## BaPtSb in P-6m2
PBEsol results
atomic volume: 29.0 Å^3/atom

## ordered Ge₀.₅Sn₀.₅O₂ in C2
PBEsol results
maximum zone-centre phonon frequency ω_max of the modelled cell: 897.9 cm^-1

## ordered W₀.₅Mo₀.₅P₁.₅As₀.₅ in Cm
RPBE results
near-Fermi-level density of states (DOS, window half-width ≈ 0.4 eV): 0.366 states/eV per atom

## ordered NiSe₀.₅S₀.₅ in P6̄m2, (112̄0) surface plane, 7.1 Å thick film
PBEsol results
near-Fermi-level density of states (DOS, window half-width ≈ 0.2 eV): 1.055 states/eV per atom

## ordered Ta₀.₅Nb₀.₅N in P6̄m2, (112̄0) surface plane, 4.5 Å thick film
PBE results
near-Fermi-level density of states (DOS, window half-width ≈ 0.2 eV): 0.726 states/eV per atom

## SnPbSi4C3Ge3 in Cm
PET-OMat-S (machine-learned potential) results
bulk elastic modulus: 87 GPa

## α-quartz silica, (0001) surface plane, 7.3 Å thick film
PBEsol results
ionization potential: 8.49 eV
experiment: SiO2 (amorphous): ionisation energy = 9.4 eV

## PdPtSi in C2/m, (010) surface plane, 5.9 Å thick film
PBEsol results
work function: 4.91 eV

## alpha-cesium chloride in Pm3̄m, (110) surface plane, 8.6 Å thick film
SevenNet-0 (machine-learned potential) results
γ_surf: 0.13 J m⁻²

## ordered SnSe₀.₃₇₅S₀.₆₂₅ in Cm
r²SCAN results
CBM effective mass: 0.22 mₑ

## zirconium silicon telluride (ZrSiTe) in P4/nmm, Se_Te defect, substitution level 1/16
LDA results
remark: doubtful: it includes the strain energy of another functional's geometry
substitution energy: -0.85 eV

## Sn₄Au in C2/c, As_Sn defect, substitution level 1/24
r²SCAN results
remark: doubtful: this method may have relaxed the cell to another structure than the given one
substitution energy: 0.19 eV

## titanium dioxide-II in Pbcn, (001) surface plane, 9.9 Å thick film
PBE results
CBM depth below vacuum: 4.46 eV
experiment: TiO2 (rutile, P42/mnm): electron affinity = 4 eV (single crystal, vacuum-reduced n-type, derived using Au work function 4.9 eV, Au Schottky barrier height)

## ordered In₀.₅Ga₀.₅Se in P3m1
PET-MAD-S 1.6+D3(BJ) (machine-learned potential) results
atomic volume: 26.8 Å^3/atom

## Ga2AlN3 in Imm2, (010) surface, 14.3 Å film
PBE results
computed band gap Eg: 1.97 eV
experiment: Ga2AlN3 (alloy, P63mc): band gap = 4.09 eV (film, photoluminescence peak)

## HfSeTe, ultrathin sheet
PBE results
lattice parameter a: 3.857 Å
mean NN distance: 2.754 Å
vertical distance between the top and bottom atoms: 3.356 Å
average distance from Se to its 3 nearest neighbors: 2.678 Å